Simulation summary

trigonal ZrHfSe2Te2 [P3m1], periodic 1/1 multilayer / r2SCAN+D3(BJ) / cell volume per atom 28 Å3/atom
wurtzite InAs [P6_3mc] / r2SCAN meta-GGA / cell volume per atom 29 Å3/atom [lab value: InAs (F-43m): volume = 27.79 Å³/atom (diffraction)]
orthorhombic Ni5Ti [Cmmm] / HSE06 hybrid DFT / cell volume per atom 11 Å3/atom
tetragonal Pt2CoMn [P4/mmm] / r2SCAN meta-GGA (remark: not the ground state; doubtful) / cell volume per atom 14 Å3/atom
hexagonal NiPtCo2Fe2 [P6mm], periodic 1/1 multilayer / PET-OMat-S (machine-learned potential) / cell volume per atom 12 Å3/atom
tetragonal BiU2SbTe2 [P-4m2], periodic 1/1 multilayer / r2SCAN meta-GGA / cell volume per atom 30 Å3/atom
monoclinic W2MnMgO8 [P2], periodic 1/1 multilayer / PET-OMat-S (machine-learned potential) (remark: not the ground state) / cell volume per atom 12 Å3/atom
Ga2S2Te [I41md] / r2SCAN meta-GGA / cell volume per atom 26 Å3/atom
orthorhombic Au2Ag2Pd [Pmmm], periodic 1/1 multilayer / DFT (PBEsol) / cell volume per atom 16 Å3/atom
SiGeS4 [I-4], 1 + 1 superlattice / r2SCAN meta-GGA / cell volume per atom 23 Å3/atom
hexagonal NiCoMn6 [P-6m2], periodic 2/2 multilayer / DFT (PBEsol) / cell volume per atom 10 Å3/atom
Pd4Ag2AlGa [Pmmm], 1 + 1 superlattice / r2SCAN meta-GGA / cell volume per atom 15 Å3/atom
orthorhombic CuLiSr2P2 [Pmm2], periodic 1/1 multilayer / r2SCAN meta-GGA / cell volume per atom 22 Å3/atom
monoclinic SbP5 [Cm] / DFT (PBEsol) / cell volume per atom 19 Å3/atom
LaNiGe2 [Cmcm] / DFT (PBEsol) / cell volume per atom 19 Å3/atom
cubic FeMoV6 [Pm-3] / r2SCAN meta-GGA / cell volume per atom 13 Å3/atom
tetragonal CdZnPd2Pt2Sc2 [P-4m2], periodic 2/2 multilayer / r2SCAN meta-GGA / cell volume per atom 16 Å3/atom
tetragonal NiCoMo2 [I4/mmm] / SevenNet-l3i5 (machine-learned potential) / cell volume per atom 13 Å3/atom
cubic RhCoCr6 [Pm-3], periodic 1/1 multilayer / DFT (PBEsol) / cell volume per atom 11 Å3/atom
monoclinic Mo2SiP [P2_1/c], periodic 2/2 multilayer / r2SCAN meta-GGA / cell volume per atom 15 Å3/atom
rhombohedral TiZrMg2O6 [R3], periodic 1/1 multilayer / HSE06 hybrid DFT / cell volume per atom 11 Å3/atom
monoclinic BiLi2Sr2SbTe6 [Pm], periodic 1/1 multilayer / DFT (PBEsol) / cell volume per atom 31 Å3/atom
rhombohedral Hf2CSe [R3m] / MACE-MPA-0 (machine-learned potential) / cell volume per atom 16 Å3/atom
tetragonal WNi4CoFe2 [P4/mmm], periodic 2/2 multilayer / DFT (PBEsol) / cell volume per atom 11 Å3/atom
BaSrAt4 [P-3m1], 2 + 2 superlattice / HSE06+D3 / cell volume per atom 53 Å3/atom
trigonal NiMnPdCo [P3m1], periodic 3/3 multilayer / r2SCAN meta-GGA (remark: doubtful) / cell volume per atom 13 Å3/atom
monoclinic NbTaLu2O8 [C2], periodic 1/1 multilayer / SevenNet-l3i5+D3(BJ) (machine-learned potential) / cell volume per atom 12 Å3/atom
CsRbH2Te2 [P21/m], 2 + 2 superlattice / r2SCAN+D3(BJ)-ATM / cell volume per atom 37 Å3/atom
tetragonal PtCo3 [I4/mmm] / EAM (force field) / cell volume per atom 12 Å3/atom
MgZnO2 [P3m1], 2 + 2 superlattice / r2SCAN meta-GGA / cell volume per atom 12 Å3/atom
orthorhombic AgSbSe [Pnma] / PET-OMat-S (machine-learned potential) / cell volume per atom 30 Å3/atom
NiPdB [P4/mbm], 1 + 1 superlattice / r2SCAN+rVV10 / cell volume per atom 10 Å3/atom